matlockite (PbFCl) (No. 129), -2.25% (001) biaxial strain, out-of-plane dimension fixed
functional: CHGNet 0.3.0 (machine-learned potential)
minimum optical phonon frequency ω_min at the Γ point (imaginary modes negative): 51.77 cm^-1

orthorhombic Li2Ga (No. 63), (010)-plane biaxial strain: +1%
functional: SCAN
density of electronic states g(E) within roughly 0.2 eV on either side of the Fermi level: 0.227 states/eV per atom

tetragonal ZrSi5N8 (No. 82)
functional: HSE06@PBE
computed smallest direct gap: 4.782 eV

tetragonal ZrO2, (001)-plane biaxial strain: -2.4%
functional: DFT (PBE)
atomic volume: 11.0 Å³ per atom
experimental value: unstrained ZrO2 (P42/nmc): volume 11.16 Å³/atom (diffraction)

hexagonal CaSi (No. 194)
functional: revPBE
density of electronic states g(E) within roughly 0.2 eV on either side of the Fermi level: 0.355 states/eV per atom
Fermi velocity averaged over the Fermi surface: 9.249 10⁵ m/s

MoReSe4, two-dimensional (2D) nanosheet, uniaxial strain ε_xx = +1.5%, x ∥ shortest lattice vector
functional: DFT (PBE)
work function Φ: 4.26 eV

tetragonal Nb (No. 139)
functional: DFT-LDA
density of electronic states g(E) within roughly 0.4 eV on either side of the Fermi level: 1.053 states/eV per atom

cubic Li7AgO4 (No. 215)
functional: PBE+D2
atomic volume: 9.1 Å³ per atom

CuAu-type NiPt
functional: SevenNet-0 (machine-learned potential)
isotropic shear modulus μ (Hill approximation): 70.92 GPa
E_Hill: 193.5 GPa
elastic stiffness coefficient c11: 371.5 GPa
elastic stiffness coefficient c12: 126.2 GPa
elastic stiffness coefficient c13: 213.0 GPa
elastic stiffness coefficient c33: 292.5 GPa

rhombohedral CoNi3Al4 (No. 146)
functional: DFT (PBEsol)
atomic volume: 11.9 Å³ per atom

cubic CuAl3 (No. 221)
functional: revPBE
computed energy gap: 0.00 eV

monoclinic Sn2GeSiO8 (No. 12)
functional: mBJ
reciprocal of the direction-averaged inverse hole effective mass: 1.824 m_e

orthorhombic K2ZrO3 (No. 62), [001]–[010] shear strain: +6.75%
functional: r2SCAN meta-GGA
avg. NN distance r_NN: 2.218 Å
distance from oxygen to the closest atom in its first coordination shell: 1.910 Å
distance from oxygen to the furthest atom in its first coordination sphere: 2.114 Å

rhombohedral NbTaCSi (No. 160)
functional: r2SCAN meta-GGA
atomic volume: 14.1 Å³ per atom

monoclinic ZnTiO3 (No. 12), same cell size and shape as ZnSnO3
functional: DFT (PBE)
electron band mass: 1.40 m_e

orthorhombic Na6CS (No. 47)
functional: DFT (PBEsol)
lattice constant a: 4.839 Å
b-axis lattice constant: 5.204 Å
cell parameter along the c axis: 8.347 Å
crystal density: 1.438 g/cm3
avg. NN distance r_NN: 2.580 Å

hexagonal-diamond Ge (No. 194), (0001)-plane biaxial strain: +2.4%
functional: DFT (PBEsol)
relative change in the (0001) interplanar spacing: -0.721 %

monoclinic SnSi5Ge6 (No. 5), +3% strain along the [010] axis, no transverse cell relaxation
functional: AM05
remark: doubtful
electron band mass: 0.14 m_e

AgCuMn2P2 (Pmm2)
functional: DFT (PBEsol)
atomic volume: 13.2 Å³ per atom

WSe3 (P4/ncc)
functional: DFT-LDA
reciprocal of the direction-averaged inverse hole effective mass: 0.586 m_e

monoclinic HfTaNbSi6 (No. 3)
functional: SCAN
density of electronic states g(E) within roughly 0.2 eV on either side of the Fermi level: 0.208 states/eV per atom

In5N2P3 (Imm2), -1.5% uniaxial strain along [100]
functional: vdW-DF-cx
E_strained − E_unstrained: 1.470 meV atom⁻¹
uniaxial normal stress (compression negative): -1.463 GPa

orthorhombic NbRh (No. 51)
functional: CHGNet 0.3.0 (machine-learned potential)
atomic volume: 16.2 Å³ per atom
experimental value: volume 15.25 Å³/atom (diffraction)

hexagonal TiCo6Ge6 (No. 191), (0001)-plane biaxial strain: -3%
functional: DFT (PBEsol)
relative change in the (0001) interplanar spacing: 1.745 %

L12 Ni3Mn (Pm-3m)
functional: r2SCAN meta-GGA
density of electronic states g(E) within roughly 0.2 eV on either side of the Fermi level: 0.453 states/eV per atom
Fermi velocity averaged over the Fermi surface: 4.253 10⁵ m/s
spin polarization near the Fermi level: -29.08 %
highest spin magnetic moment among all atomic sites: 3.564 μ_B
experimental value: ordered moment 3.15 μB (for Mn, atomically ordered alloy, approximate value)

tetragonal In5GaBi6 (No. 115), (100)-plane biaxial strain: -0.75%
functional: DFT (PBEsol)
cell parameter along the c axis: 14.36 Å
crystal density: 9.287 g/cm3
avg. NN distance r_NN: 3.073 Å
distance from gallium to the closest atom in its first coordination shell: 3.025 Å
distance from gallium to the furthest atom in its first coordination sphere: 3.044 Å
relative change in the (100) interplanar spacing: 0.764 %

Ba2TiMnO6 (Fm-3m)
functional: r2SCAN meta-GGA
remark: not the ground state; doubtful
electron band mass: 0.41 m_e

tetragonal RuCoTiSi6 (No. 107)
functional: AM05
density of electronic states g(E) within roughly 0.2 eV on either side of the Fermi level: 0.436 states/eV per atom

cubic Ca2TiReO6 (No. 225)
functional: MACE-MPA-0 (machine-learned potential)
isotropic shear modulus μ (Hill approximation): 69.60 GPa
E_Hill: 186.0 GPa
elastic stiffness coefficient c11: 342.0 GPa
elastic stiffness coefficient c12: 112.5 GPa
elastic stiffness coefficient c44: 49.20 GPa
isotropic Poisson ratio (VRH): 0.336

MgGeN2 (P3m1), at 12 GPa
functional: DFT (PBEsol)
remark: doubtful
mean electronic dielectric constant ε_∞: 5.785

trigonal AlGa2SbAs2 (No. 156)
functional: DFT (PBEsol)
remark: without LO-TO splitting
maximum zone-center phonon frequency (no LO-TO splitting): 331 cm^-1

Ti2N2O (Cmc21)
functional: DFT (PBEsol)
crystal density: 2.853 g/cm3
avg. NN distance r_NN: 1.843 Å
lattice constant a: 10.02 Å
b-axis lattice constant: 5.981 Å
cell parameter along the c axis: 5.427 Å
mean bond length between the Ti site and its 4 nearest neighbours: 1.879 Å